Computed values

Formula & Space group & Case & measured & Functional & Remark & Result \\
\hline
Mg2SeI2 & - & Te substituting for Se in a sheet, 1 in 7 & - & WC & - & electron affinity 3.48 eV \\
orthorhombic ruthenium diboride & - & (100) surface, film thickness 18.5 Å & bulk RuB2 (Pmmn): band gap 0 eV (a metal, no gap) & DFT (PBEsol) & - & theoretical band gap 0.00 eV \\
Hf5MnRh4 intermetallic & P4/mmm, No. 123 & (101) surface, film thickness 9.4 Å & - & r2SCAN meta-GGA & - & surface energy 2.54 J/m² \\
Ba2Ta2O7 (barium tantalum oxide) & C2/m, No. 12 & (110) surface, film thickness 18.6 Å & - & MGGAC & - & ionization energy 6.51 eV \\
InAl3N4 & Cmmm & neutral Al-on-In antisite, 32-atom cell & - & HSE06 hybrid DFT & - & theoretical widest gap near the Fermi level 4.429 eV; theoretical gap between filled and empty levels 4.429 eV \\
Rb4HfTe4 (rubidium hafnium telluride) & I-42m, No. 121 & (110) surface, film thickness 15.7 Å & - & HSE06 hybrid DFT & - & theoretical band gap 2.95 eV \\
Cu2HgGeSSe3 & Cm & - & - & PET-MAD-S 1.6 (machine-learned potential) & - & bulk modulus 60 GPa \\
SrCoSeO6 & P312 & neutral Li interstitial, 27-atom cell, from the pure elements & - & DFT (PBEsol) & - & formation energy -3.22 eV \\
Sc6InN7 & R-3 & neutral H interstitial, 28-atom cell & - & rSCAN & - & theoretical widest gap near the Fermi level 1.097 eV; theoretical gap between filled and empty levels 0.000 eV \\
BaAu4In6 intermetallic & P-6m2, No. 187 & neutral interstitial hydrogen, 33-atom supercell & - & optB88-vdW & - & density of states within about 0.4 eV of the Fermi level 0.360 states/eV per atom \\
Mg2Pt5P2 (magnesium platinum phosphide) & P4/mmm, No. 123 & - & - & LAK & - & density of states within about 0.4 eV of the Fermi level 0.283 states/eV per atom \\
Pd5CuGa6 intermetallic & Cmmm, No. 65 & (010) surface, film thickness 19.5 Å & - & PET-OMat-S (machine-learned potential) & - & surface energy 0.72 J/m² \\
MgSbSe2I & C2/m, No. 12 & (010) surface, film thickness 8.1 Å & - & r2SCAN+D3(BJ)-ATM+SOC & doubtful: it includes the strain energy of another functional's geometry & surface energy 0.44 J/m² \\
At & Cmce & sheet, 4 layers & - & vdW-DF-cx & - & theoretical band gap 0.80 eV \\
Co2Pt2Ni3 intermetallic & P-1, No. 2 & - & - & r2SCAN meta-GGA & - & volume 12.2 Å³ per atom \\
Ge2C & I4_1/amd, No. 141 & - & - & vdW-DF-cx & - & density of states within about 0.4 eV of the Fermi level 0.131 states/eV per atom \\